eulytite (Bi4Si3O12) / DD-RSH-CAM with spin-orbit coupling / calculated band gap: 5.99 eV; vs expt.: optical gap = 4.35 eV (single crystal, transmission cut-off wavelength)
Na3LuY2(P2S6)3 (P1, no. 1) / r²SCAN+rVV10 / energy of formation: -1.05 eV/atom
Ta2Co3Al (P63/mmc, no. 194) / r²SCAN / root-mean-square Fermi velocity: 2.38 10⁵ m/s / plasma frequency along a: 2.96 eV / plasma frequency along b: 2.96 eV / plasma frequency along c: 2.59 eV
Ca5Pb2O8 (Immm) / r²SCAN / density: 5.36 g/cm³ / energy above competing phases: 74 meV/atom / cohesive energy: 5.07 eV/atom
Ag8InAl6MoF32 (P-1) / r²SCAN / bulk modulus: 53 GPa
ZrRh2SnSb2 (P-42m, no. 111) / r²SCAN+rVV10 / energy of formation: -0.68 eV/atom
MgAl2O4 (P21/m, no. 11) / r²SCAN / energy of formation: -3.19 eV/atom; vs expt.: MgAl2O4 (Fd-3m): formation enthalpy = -2299.1 kJ/mol (298.15 K, oxide melt solution calorimetry)
BaSrPdTiO6 (F-43m, no. 216) / r²SCAN+rVV10 / energy of formation: -2.58 eV/atom